TiHfNS [No. 186]; DFT-HSE06; average volume per atom 13.2 Å³ per atom
MoIr3 [P63/mmc]; OFR2; average volume per atom 14.3 Å³ per atom; vs experimental value: volume 14.29 Å³/atom (diffraction)
TiGe3Te8 [No. 3]; DFT-PBEsol; average volume per atom 28.3 Å³ per atom
MoGeO2 [C2/m], -3% biaxial strain in the (010) plane; DFT-PBEsol; average volume per atom 11.2 Å³ per atom